1. Zn₄O₂NF (P2₁/m, #11): HSE06 hybrid DFT computed band gap 2.34 eV
2. Pd₄Hg₅Te (P4̄m2, #115): HSE06 hybrid DFT computed band gap 0.00 eV
3. CrMoO₃ (R3c, #161): r2SCAN meta-GGA computed band gap 0.88 eV
4. CuVF4 (P21/c): r²SCAN+U computed band gap 0.00 eV
5. Cu2CrO5 (C2/c): r2SCAN meta-GGA computed band gap 0.66 eV
6. W2Re3Os4B (P63/mmc), no spin: r2SCAN meta-GGA computed band gap 0.00 eV
7. Na₃FeN₂ (Ia3̄, #206): HSE06 hybrid DFT computed band gap 2.13 eV
8. xenon dibromide (P2₁/c, #14): r²SCAN+rVV10 computed band gap 1.61 eV
9. GeSb2Se7 (P-1): r²SCAN+rVV10 computed band gap 0.81 eV
10. Ti2CO (R-3m): r2SCAN meta-GGA computed band gap 0.00 eV
11. VTcO₄ (I4₁md, #109): r²SCANh computed band gap 1.09 eV
12. CuHfF₂ (P2/c, #13), spin-paired calculation: r2SCAN meta-GGA computed band gap 0.00 eV
13. platinum, spin-paired calculation: r²SCAN+rVV10 computed band gap 0.00 eV; vs observed: Pt (Fm-3m): band gap 0 eV (a metal, no gap)
14. Li₂HfTeO₆ (Pnn2, #34): HSE06 hybrid DFT computed band gap 5.28 eV; vs observed: Li2HfTeO6 (R3): band gap 3.98 eV (powder)
15. FeSc₂RuTe₆ (P4/mmm, #123): r²SCAN+rVV10 computed band gap 0.00 eV
16. Ba₄CoS₅ (Pnma, #62): r2SCAN meta-GGA computed band gap 1.29 eV
17. Cs₄CdSbAs (R3m, #160): HSE06 hybrid DFT computed band gap 1.19 eV
18. Li₈Mn₃Si₄O₁₅ (Cm, #8): HSE06 hybrid DFT computed band gap 2.61 eV
19. Fe₄Ir (I4/m, #87): r2SCAN meta-GGA computed band gap 0.00 eV
20. LiCa₃OsO₆ (R3̄c, #167): HSE06 hybrid DFT computed band gap 2.73 eV
21. FeNi₂Zn (Fm3̄m, #225): r2SCAN meta-GGA computed band gap 0.00 eV
22. Cu₅Si₃ (P2₁/m, #11): r2SCAN meta-GGA computed band gap 0.00 eV
23. Al₃Si (P2₁/m, #11), spin-paired calculation: r2SCAN meta-GGA computed band gap 0.00 eV
24. silver orthovanadate (C2/c, #15): DD-r²SCANH with spin-orbit coupling computed band gap 2.41 eV
25. PO (Cmce): HSE06 hybrid DFT computed band gap 1.55 eV
26. GeTeS₄ (P1̄, #2): r²SCAN+rVV10 computed band gap 1.79 eV
27. Au2RuO3 (P21/c): r2SCAN meta-GGA computed band gap 0.00 eV
28. Na₄CdOF₄ (P4/mmm, #123): r2SCAN meta-GGA computed band gap 0.95 eV
29. Sc3Nb2Ge3 (P63/mcm): r2SCAN meta-GGA computed band gap 0.00 eV
30. rutile-type palladium(II) fluoride: HSE06 hybrid DFT computed band gap 3.20 eV
31. BaVS3 (Cmcm): r²SCAN+U+rVV10 computed band gap 1.24 eV
32. weberite-type Ag₂NiCrF₇ (Imma, #74): r²SCAN+U computed band gap 1.95 eV